Calculated properties

[DFT (PBE)] CuInSTe (I212121), Sn substituting for In, 12.5% Sn: a = 5.941 Å, lattice constant b = 5.983 Å, cell parameter along the c axis = 11.93 Å, average distance from the dopant site to its 4 nearest neighbors = 2.798 Å, change in average atomic volume = 0.755 %
[rev-vdW-DF2] WTaTe4 (P-6m2): a = 3.604 Å, cell parameter along the c axis = 13.98 Å
[DFT (PBE)] cubic Be4CuZn (F-43m, cubic), platinum dopant on a copper site, 25% Pt: a = 6.126 Å, average distance from the dopant site to its 16 nearest neighbors = 2.573 Å, change in average atomic volume = 1.435 %
[PBE+D3(BJ)] trigonal InGa3Se3S (P3m1, trigonal), mercury dopant on a gallium site (next to 1 Ga and 3 Se), 16.7% Hg: a = 3.784 Å, average distance from the dopant site to its 4 nearest neighbors = 2.679 Å, change in average atomic volume = 0.035 %
[DFT (PBE)] Cu3Au-type MnNi3: a = 3.567 Å, ρ = 8.456 g/cc, average nearest-neighbor distance = 2.522 Å, minimum distance between any two atoms = 2.522 Å; vs expt.: a = 3.593 Å (diffraction)
[PBE+D3(BJ)] SrH4O3 (Pmc21): a = 3.674 Å, lattice constant b = 6.132 Å, cell parameter along the c axis = 6.629 Å
[rev-vdW-DF2] rhombohedral GeSb2S4 (R3m, rhombohedral): a = 3.865 Å, cell parameter along the c axis = 37.64 Å
[r2SCAN meta-GGA] chalcopyrite ZnSnAs2, sulfur dopant on an arsenic site, 12.5% S: a = 5.870 Å, cell parameter along the c axis = 11.79 Å, average distance from the dopant site to its 4 nearest neighbors = 2.549 Å, change in average atomic volume = 0.404 %
[DFT (PBEsol)] monoclinic HfO2 (P2_1/c, monoclinic), zirconium dopant on a hafnium site, 12.5% Zr: a = 5.084 Å, lattice constant b = 5.165 Å, cell parameter along the c axis = 5.251 Å, average distance from the dopant site to its 7 nearest neighbors = 2.148 Å, change in average atomic volume = 0.385 %
[r2SCAN meta-GGA] trigonal Zn2PI (P3m1, trigonal): a = 4.053 Å, cell parameter along the c axis = 7.357 Å, ρ = 4.581 g/cc, average nearest-neighbor distance = 2.406 Å, average distance from I to its 3 nearest neighbors = 2.778 Å
[PBE+D3(BJ)] orthorhombic Mo3ReS8 (Imm2, orthorhombic), antimony dopant on a sulfur site (site 2 of 4), 6.25% Sb: a = 3.154 Å, lattice constant b = 24.56 Å, cell parameter along the c axis = 5.443 Å, average distance from the dopant site to its 3 nearest neighbors = 2.756 Å, change in average atomic volume = 2.263 %
[DFT (PBE)] rhombohedral Cs2ClBr (R-3m, rhombohedral): a = 5.110 Å, cell parameter along the c axis = 25.09 Å, ρ = 3.347 g/cc, average nearest-neighbor distance = 3.590 Å, minimum distance between any two atoms = 3.563 Å
[DFT (PBE)] tetragonal MgMnGe (P4/nmm, tetragonal): a = 3.884 Å, cell parameter along the c axis = 6.511 Å; vs expt.: a = 3.949 Å (powder, neutron diffraction at low temperature)
[DFT (PBEsol)] Sb2Se3, Hg substituting for Sb in a sheet, 1 in 14: a = 3.989 Å, distance between the outermost atomic planes = 6.937 Å, average distance from the dopant site to its 6 nearest neighbors = 3.188 Å, relative change in area per atom = -0.431 %
[r2SCAN meta-GGA] tetragonal RbZn4As3 (P4/mmm, tetragonal), tellurium dopant on an arsenic site (8-fold site), 1 in 12: a = 4.241 Å, cell parameter along the c axis = 10.31 Å, average distance from the dopant site to its 8 nearest neighbors = 2.867 Å, change in average atomic volume = 3.237 %
[DFT (PBEsol)] rhombohedral GeSi5N8 (R-3m, rhombohedral): a = 5.526 Å, cell parameter along the c axis = 13.60 Å